[r2SCAN] Y2CF2 (P63mc, #186): calculated band gap = 1.13 eV
[HSE06] MgGe3O6 (P312): calculated band gap = 4.12 eV
[HSE06] HfTiO4 (P21/c, #14): calculated band gap = 4.67 eV [experimental value: HfTiO4 (orthorhombic, Pbcn): optical gap 3.42 eV (film, annealed, indirect allowed transition, XPS Hf:Ti 0.38:0.62, optical absorption)]
[optB86b-vdW] PdTe2 (R-3m): calculated band gap = 0.00 eV [experimental value: PdTe2 (C6, P-3m1): band gap 0 eV (a metal, no gap)]
[HSE06] PbCu2GeS4 (I-42m, #121): calculated band gap = 1.97 eV [experimental value: PbCu2GeS4 (phase not stated): band gap 1.55 eV (trigonal)]
[HSE06] TeO2 (I41md, #109): calculated band gap = 4.31 eV [experimental value: TeO2 (amorphous): optical gap 3.37 eV]
[HSE06] MgGa2GeSb4 (I-4, #82) (remark: without spin-orbit coupling): calculated band gap = 0.24 eV
[HSE06] MnGe2O6 (P42/mnm, #136): calculated band gap = 3.06 eV
[r2SCAN0] Ca9Hg11O20 (P-1, #2): calculated band gap = 4.86 eV
[PBEsol] Sc2Hf5N8 (I4/mmm, #139): calculated band gap = 0.00 eV
[G0W0 with spin-orbit coupling] SnP2O7 (P212121): calculated band gap = 7.42 eV
[r2SCAN] Zn2Ga3N4 (Pbam, #55): calculated band gap = 0.76 eV
[r2SCAN] Ge4SiO4Se6 (I-4, #82): calculated band gap = 2.64 eV
[HSE06] Cs2Al2CH2Te3 (P2/c): calculated band gap = 3.02 eV
[r2SCAN] Cu5Te4 (P3m1, #156): calculated band gap = 0.00 eV
[r2SCAN+rVV10] Ag2HgSnS4 (I-42m, #121): calculated band gap = 0.27 eV [experimental value: Ag2HgSnS4 (orthorhombic): band gap 1.38 eV (298 K)]
[DD-r2SCANH with spin-orbit coupling] ZnCN2 (P42/mmc, #131): calculated band gap = 4.74 eV [experimental value: ZnCN2 (I-42d): band gap 4.32 eV (indirect gap)]
[r2SCAN] Ca2C3 (I-43d, #220): calculated band gap = 0.00 eV
[PBEsol] Be12BC5 (P-3m1): calculated band gap = 0.00 eV
[r2SCAN+D4] HfTe2 (R-3m, #166): calculated band gap = 0.00 eV
[r2SCAN+U] KBa7Fe2Ti3Nb3O24 (R3m, #160): calculated band gap = 2.29 eV
[HSE06] Ge3N4 (P-43m): calculated band gap = 3.16 eV
[evGW0] MgGa2S4 (Fd-3m, #227): calculated band gap = 2.85 eV
[HSE06] ScMg3P3 (R3m, #160): calculated band gap = 2.49 eV